NiAs-type chromium monoantimonide, +3.6% biaxial strain parallel to (10-10) by WC => DOS within ~0.2 eV of EF 0.534 states/eV per atom, avg. Fermi velocity vF 4.681 10⁵ m/s, spin polarisation in the vicinity of the Fermi level 40.58 %, highest spin moment of any atom 3.115 Bohr magnetons; vs expt.: unstrained CrSb (P63/mmc): ordered moment = 2.7 μB (for Cr, 298 K, neutron diffraction)
Na4RuIrO6 in C2, #5 by SevenNet-l3i5 (machine-learned potential) => formation enthalpy -1.26 eV/atom
KNaSbNbO6 in F-43m, +3% biaxial strain in the (110) plane by mBJ (remark: doubtful) => conduction-band effective mass 0.34 mₑ
Nb3CB2 in Amm2, #38 by r²SCAN => calculated energy gap 0.00 eV
PtZnSeTe in P4/mmm, #123, [110] axis strained by +2.4%, remaining dimensions unchanged by r²SCAN (remark: doubtful) => strain energy per atom 6.850 meV per atom
Cs2InTlH6 in Fm-3m, #225 by GGA-PBEsol => formation enthalpy -0.05 eV/atom
InGaAlP3 in Cm, #8 by PET-OMat-S+D3(BJ) (machine-learned potential) => incompressibility 77 GPa
B2 MgY in Pm-3m, #221 by GGA-PBEsol => volume per atom 26.5 Å3/atom; vs expt.: volume = 27.65 Å³/atom (diffraction)
Zr3Ta5C8 in R-3m, +1.6% uniaxial strain along [0001] by GGA-PBEsol => DOS within ~0.4 eV of EF 0.286 states/eV per atom, strain energy per atom 3.977 meV per atom, σ_uniaxial (tensile > 0) 7.075 GPa
Sb2S3 in R-3m, -1% biaxial strain in the (0001) plane by PET-OMAD-S+D3(BJ) (machine-learned potential) => volume per atom 22.1 Å3/atom; vs expt.: unstrained Sb2S3 (Pnma): volume = 24.38 Å³/atom (293 K, diffraction)
Na9Ga4 in Cmcm, #63, -4.5% biaxial strain parallel to (001) by GGA-PBEsol (remark: doubtful) => strain energy per atom 16.17 meV per atom
Sc2SiGeO7 in Cm, #8 by MACE-MPA-0+D3(BJ) (machine-learned potential) => incompressibility 148 GPa
Fe2CoPd in P4/mmm, +0.8% uniaxial strain along [100] by GGA-PBE => DOS within ~0.2 eV of EF 0.711 states/eV per atom, avg. Fermi velocity vF 3.380 10⁵ m/s, spin polarisation in the vicinity of the Fermi level -59.85 %, highest spin moment of any atom 2.878 Bohr magnetons, strain energy per atom 0.379 meV per atom, σ_uniaxial (tensile > 0) 1.389 GPa
ordered NaLiS0.5Se0.5 in R3m, #160 by SevenNet-0 (machine-learned potential) => formation enthalpy -1.12 eV/atom
Ni4SiGe3 in Pm by PET-OMat-S (machine-learned potential) => volume per atom 13.3 Å3/atom
ordered Si0.5Ge0.5C in P-6m2, #187, -0.75% biaxial strain parallel to (10-10) by GFN1-xTB (tight binding) => volume per atom 18.0 Å3/atom
Cu2TlTe2 in I4/mmm, #139 by SevenNet-0 (machine-learned potential) => volume per atom 25.1 Å3/atom
MnFeNi2 in Pmm2, #25, -1.2% uniaxial strain parallel to [100] by MACE-MPA-0 (machine-learned potential) => volume per atom 11.5 Å3/atom
ordered Ge0.5Si0.5O2 in Cmmm, #65 by GGA-PBE => lowest optical-branch frequency at the BZ center (negative for an imaginary mode) 184.9 cm⁻¹, average ε∞ 3.941
Cd3S2Se in P3m1, #156 by GW (G0W0@LDA) => calculated energy gap 1.22 eV
ordered Sr0.5Ca0.5TiO3 in Cmmm, #65, +1% biaxial strain parallel to (001) by r²SCAN => maximum first-shell bond length around oxygen 1.978 angstrom, lattice strain perpendicular to the (001) planes -0.675 %
YSc4N5 in C2/m, +2% biaxial strain in the (001) plane, other dimensions held by GGA-PBEsol => strain energy per atom 13.33 meV per atom, average in-plane normal stress (+ tensile, − compressive) 9.001 GPa
GdTiO2S in P4/mmm, #123 by MACE-MPA-0 (machine-learned potential) => elastic stiffness c44 14.92 GPa, Poisson's ratio νH in the Hill approximation 0.359
PbCdTe2 in Cm by rev-vdW-DF2 => volume per atom 34.0 Å3/atom
ordered W0.5Mo0.5Te2 in P-6m2, #187, +1% biaxial strain parallel to (0001) by rev-vdW-DF2 => lattice strain perpendicular to the (0001) planes -0.530 %
ordered MnGa0.5Al0.5 in Pmmm, #47, spins antiparallel between neighbouring (001) planes by LDA => DOS within ~0.4 eV of EF 0.927 states/eV per atom, highest spin moment of any atom 2.801 Bohr magnetons
ordered Pt5Ga0.5Al0.5P in Pmmm, #47 by GGA-PBEsol => maximum first-shell bond length around phosphorus 2.427 angstrom
Sc2InP3 in P-6m2, #187, in the Sc2GaP3 lattice by MS2 => DOS within ~0.2 eV of EF 0.167 states/eV per atom
InBGaAl2P5 in R3m by PET-OMAD-S (machine-learned potential) => lowest optical-branch frequency at the BZ center (negative for an imaginary mode) 46.24 cm⁻¹
hafnium(IV) silicate in Cmmm, #65 by GGA-PBE => incompressibility 237 GPa
zirconium(IV) selenide, two-dimensional crystal by PET-OMat-S+D3(BJ) (machine-learned potential) => formation enthalpy -1.23 eV/atom
ordered InSe0.5S0.5, two-dimensional crystal by RPBE (remark: doubtful) => IP 6.11 eV